Compound & Space group & Method & V/N [Å³ per atom] & expt. \\
\hline
Sc$_3$As$_2$S & I4/mmm & r²SCAN & 20 & - \\
Li2NiF4 & I4/mmm & r²SCAN & 10 & - \\
AgHg$_3$SbO$_6$ & R-3c & r²SCAN & 15 & volume = 15.32 Å³/atom (293 K, diffraction) \\
La$_2$SiI & P6$_3$/mmc & r²SCAN & 34 & - \\
TlInSe$_2$ & C2/m & r2SCAN+rVV10 & 27 & TlInSe2 (I4/mcm): volume = 27.90 Å³/atom (diffraction) \\
K$_2$NaP & Cmcm & HSE & 32 & - \\
Li$_3$Ni$_2$Si$_2$ & R-3m & r²SCAN & 12 & - \\
CrSe & P4/nmm & r2SCAN+rVV10 & 21 & CrSe (P63/mmc): volume = 17.97 Å³/atom (diffraction) \\